DFT results

Crystal  Symmetry  Case  Theory  Result  measured
Ba3Ag2Sb4  #12  -  r2SCAN+rVV10  shear modulus 18.9 GPa; Young modulus 48.9 GPa; lateral contraction ratio ν 0.29; mass density 6.26 g/cc; B 37.3 GPa; universal elastic anisotropy index 0.73  -
La2IrSn  #11  -  r2SCAN  interband imaginary permittivity ε″ at 0.5 eV 52; interband imaginary permittivity ε″ at 0.75 eV 44; interband imaginary permittivity ε″ at 1 eV 33; interband imaginary permittivity ε″ at 1.25 eV 25; interband imaginary permittivity ε″ at 1.5 eV 19; interband imaginary permittivity ε″ at 2 eV 11  -
VRuIr6  #123  -  r2SCAN  mean atomic volume 13.9 Å^3/atom  -
RbUGeO5  #15  -  r2SCAN+U shifted to the HSE06 gap  direct absorption onset at α = 1 μm⁻¹ 5.08 eV; calculated optical absorption onset relative to Eg 1.22 eV; direct absorption onset at α = 10 μm⁻¹ 5.38 eV; direct optical absorption coefficient α at λ = 589 nm 0.00 per μm; ideal solar conversion efficiency of a 0.5 micron thick PV cell without phonon-assisted absorption 0.0 %  -
Li3Au4Al  #139  -  r2SCAN  DOS(EF) (with SOC) 0.24 per eV per atom  -
pyrochlore Yb2Sn2O7  -  -  r2SCAN  electron band mass 11.00 m0  -
Tl3NbSe3S  #160  -  r2SCAN+rVV10  nearest-neighbour bond length d(Nb–S) 2.26 angstrom; nearest-neighbour bond length d(Nb–Se) 2.41 angstrom; nearest-neighbour bond length d(Tl–S) 3.09 angstrom  -
C4H2N2O4  P212121  -  r2SCAN+rVV10  mean Bader effective charge QB of C 1.57 e; mean Bader effective charge QB of H 0.52 e; mean Bader effective charge QB of O -1.17 e; mean Bader effective charge QB of N -1.30 e  -
ZrGa2Al  #119  -  r2SCAN  unscreened Drude plasma frequency ħω_p 5.07 eV; lowest of the three principal unscreened plasma energies 4.72 eV; lowest bulk plasmon energy 15.77 eV; solar absorptance of an opaque sample 47 %; daylight transmission at 10 nm thickness 19 %; spectral width of the hyperbolic regime 0.00 eV  -
YRh3As  #107  -  r2SCAN  bulk modulus B0 168 GPa  -
Zr2MnIr2CuAl2  #115  -  r2SCAN  magnitude of ms(Mn) with SOC 3.73 μB  -
Ag2GaAlO4  I-4  -  r2SCAN  shear modulus 21.2 GPa; Young modulus 60.0 GPa; lateral contraction ratio ν 0.42; mass density 5.97 g/cc; B 118 GPa; universal elastic anisotropy index 0.64  -
RbVCl6  #12  -  r2SCAN+rVV10  ΔE(VB1–VB2) 0.01 eV  -
LaPdCuGa2  P4/nmm  -  r2SCAN  formation enthalpy -0.67 eV atom⁻¹  -
abhurite (Sn21O6(OH)14Cl16)  -  -  r2SCAN  mean atomic volume 18.3 Å^3/atom  volume = 17.97 Å³/atom (diffraction)
CaLa2MgO  P4/mmm  -  r2SCAN+rVV10  450 nm reflectance 52 %; 550 nm reflectance 55 %; 633 nm reflectance 59 %; 650 nm reflectance 58 %  -
Sr2Au5Sb3  #72  -  r2SCAN+rVV10  plasma frequency ωp 2.88 eV; √⟨v_F²⟩ 4.91 ×10⁵ m/s; ρλ 31.5 ×10⁻¹⁶ Ω m²; minimum unscreened plasma frequency 2.74 eV; highest plasma frequency ωp in any direction 3.05 eV; resistivity scaling figure of merit ρλ for the best axis 28.7 ×10⁻¹⁶ Ω m²  -
3R-AgGaO2  -  -  r2SCAN  stiffness coefficient c11 259 GPa; stiffness coefficient c12 94.6 GPa; stiffness coefficient c13 79.6 GPa; stiffness coefficient c33 449 GPa; stiffness coefficient c44 13.3 GPa; stiffness coefficient c14 2.6 GPa  -
Ca2Pt3InSi4  #115  -  r2SCAN  ρλ figure of merit along the worst transport axis 19.3 ×10⁻¹⁶ Ω m²  -
Sc2Rh5GeB2  #127  -  r2SCAN  average Bader volume per Sc atom 9.7 Å^3; average Bader volume per Rh atom 16.5 Å^3; average Bader volume per Ge atom 13.9 Å^3; average Bader volume per B atom 7.7 Å^3  -
BaSiF  R-3m  -  r2SCAN shifted to the HSE06 gap  static refractive index n(0) 3.04; high-frequency relative permittivity 9.24; index of refraction n for 589 nm light 3.52; birefringence Δn at long wavelengths 0.583; birefringence at 589 nm 0.226; direct absorption onset at α = 1 μm⁻¹ 1.19 eV  -
YScGe2O7  #5  -  r2SCAN  electron band mass 0.50 m0  -
La2ScAg3Sn4  #115  -  r2SCAN  λ_dip (reflectance) 720 nm; reflectance at the local minimum of the reflection spectrum 50 %  -
Sc2Pd9In  P4/mmm  -  r2SCAN  L* 82; a* (CIELAB colour) -3; CIELAB b* -6; C* value in CIELAB color space 7  -
SrNi3Rh4O12  #204  -  r2SCAN+U  interband imaginary permittivity ε″ at 0.5 eV 24; interband imaginary permittivity ε″ at 0.75 eV 8.3; interband imaginary permittivity ε″ at 1 eV 6.5; interband imaginary permittivity ε″ at 1.25 eV 2.3; interband imaginary permittivity ε″ at 1.5 eV 2.3; interband imaginary permittivity ε″ at 2 eV 6.3  -
BiTiSbO6  #149  121Sb nuclear gamma resonance (NGR) spectrum  r2SCAN  δIS (Sb, rel. to InSb) 8.06 mm/s; Sb quadrupole coupling constant -1.23 mm/s; zz component of the Sb electric-field-gradient tensor in its principal axis system 2.80 ×10²¹ V/m²; Sb quadrupolar asymmetry parameter ηQ 0.00  -
RbPdAlF6  #62  -  r2SCAN  magnitude of e²qQ/h at the Al site 4.10 MHz; highest zero-field quadrupole resonance frequency of the Al nuclei 1.22 MHz  -
Y6InSe5  #12  -  r2SCAN+rVV10  small-sphere absorption in water over the 400–700 nm range 27 μm²/μm³; small-sphere absorption in water over the 700–1350 nm range 12 μm²/μm³  -
SrFeIrO6  #149  -  r2SCAN+U  DOS effective mass md* of the conduction band 11 m0; conduction-band effective DOS at room temperature 9.4e+20 per cm³; E(next same-spin CB) − E(lowest CB) 0.03 eV; hole eff. mass 24 m0; hole density-of-states effective mass 16 m0; valence band effective density of states Nv at room temperature 1.5e+21 per cm³  -
Ba2Ca(HPO4)2(H2PO4)2  #14  -  r2SCAN shifted to the HSE06 gap  direct absorption onset at α = 1 μm⁻¹ 8.30 eV; calculated optical absorption onset relative to Eg 0.87 eV; direct absorption onset at α = 10 μm⁻¹ 8.80 eV; direct optical absorption coefficient α at λ = 589 nm 0.00 per μm; ideal solar conversion efficiency of a 0.5 micron thick PV cell without phonon-assisted absorption 0.0 %  -
InSn3  #71  -  r2SCAN  interband imaginary permittivity ε″ at 3 eV 6.2; interband imaginary permittivity ε″ at 5 eV 3.0  -
NdB3O6  #15  -  r2SCAN  stiffness coefficient c46 55.6 GPa  -